Si7C (No. 215) (+3% uniaxial deformation along [001]) was studied in PBE, where its ρ equals 2.428 g/cm³, its mean nearest-neighbour (NN) spacing equals 2.153 Å, its distance from silicon to the closest atom in its first coordination shell equals 2.035 Å, its maximum distance from Si to its first-shell neighbors equals 2.353 Å and its average transverse strain equals -0.776 %. Ba2ScTaO6 (No. 123) was studied in LDA (remark: without LO-TO splitting), where its highest-frequency Γ mode without LO–TO splitting equals 763 1/cm. A nanosheet of ordered GaSe0.5S0.5 (ε_biax = +0.5% in plane) was studied in PBE, where its conduction-band effective mass equals 0.19 mₑ. Within PET-OMat-S (machine-learned potential), Li8WO6 (No. 148) is found to have a volume of 8.9 A^3/atom. GaAl2As2P (Cm) (+2.4% uniaxial strain along [100]) was studied in PBE, where its length of lattice vector a equals 13.58 Å, its unit-cell parameter b equals 3.992 Å, its lattice parameter c equals 5.637 Å, its ρ equals 3.671 g/cm³, its mean nearest-neighbour (NN) spacing equals 2.432 Å and its distance from arsenic to the closest atom in its first coordination shell equals 2.472 Å. Within LDA, ScGaO3 (No. 194) is found to have a volume of 10.6 A^3/atom. ordered Al0.25Ga0.75N (No. 221) was studied in GFN1-xTB (tight binding), where its Hill shear modulus equals 67.21 GPa, its VRH Young's modulus equals 168.8 GPa, its second-order elastic constant C11 equals 211.0 GPa, its second-order elastic constant C12 equals 66.95 GPa, its second-order elastic constant C44 equals 64.17 GPa and its Poisson's ratio from the Hill-averaged bulk and shear moduli equals 0.255. Within PBEsol, ordered AlP0.5As0.5 (No. 160) (biaxially strained by -2.4% in the (0001) plane) is found to have a length of lattice vector a of 3.847 Å, a lattice parameter c of 19.58 Å, a ρ of 3.174 g/cm³, a mean nearest-neighbour (NN) spacing of 2.372 Å, a distance from phosphorus to the closest atom in its first coordination shell of 2.360 Å and a maximum distance from P to its first-shell neighbors of 2.366 Å. ZrNb2TiSi4 (Pmm2) was studied in PBEsol, where its volume equals 15.6 A^3/atom. KScSn2O6 (P4/mmm) was studied in AM05, where its reciprocal of the direction-averaged inverse hole effective mass equals 1.434 mₑ. Cu3Au-type Pt3Zn (+3% uniaxial deformation along [001]) was studied in MACE-MPA-0 (machine-learned potential), where its volume equals 15.2 A^3/atom. When unstrained Pt3Zn (Pm-3m) is measured, the volume is 14.75 Å³/atom (diffraction). Within PBE, Li2BiSbO6 (No. 83) is found to have a ρ of 5.875 g/cm³, a mean nearest-neighbour (NN) spacing of 2.091 Å, a length of lattice vector a of 5.539 Å, a lattice parameter c of 4.059 Å and an average of the 6 shortest interatomic distances from the Bi site of 2.100 Å. Within rev-vdW-DF2, PtSiCSn (No. 160) is found to have a ρ of 9.535 g/cm³, a mean nearest-neighbour (NN) spacing of 2.103 Å, a length of lattice vector a of 3.117 Å, a lattice parameter c of 21.98 Å and an average of the 7 shortest interatomic distances from the Pt site of 2.861 Å. Within LDA, Al3PAsSb (No. 156) is found to have a heat of formation of -0.39 eV per atom. Within SCAN, B2 HfRu is found to have a density of electronic states g(E) within roughly 0.2 eV on either side of the Fermi level of 0.179 states/eV per atom, a mean Fermi velocity ⟨v_F⟩ of 8.202 10⁵ m/s, a Hill shear modulus of 112.8 GPa, a VRH Young's modulus of 288.5 GPa, a second-order elastic constant C11 of 417.9 GPa and a second-order elastic constant C12 of 116.8 GPa. A nanosheet of C (uniaxial strain of +2% in the sheet plane, transverse to the shortest primitive vector) was studied in non-SCC DFTB+LJ (tight binding), where its calculated bandgap energy equals 0.00 eV.